First-principles data

SbSBr (Pnma, no. 62), under biaxial strain of +0.75% in the (001) plane; HSE06@PBE; computed E_gap: 2.3 eV [expt.: unstrained SbSBr (SbSI type, Pnma): band gap 2.22 eV]
PtTe2 (Fd-3m, no. 227); LDA; computed E_gap: 0.0 eV [expt.: PtTe2 (layered 1T, P-3m1): band gap 0.5 eV (monolayer, scanning tunneling spectroscopy)]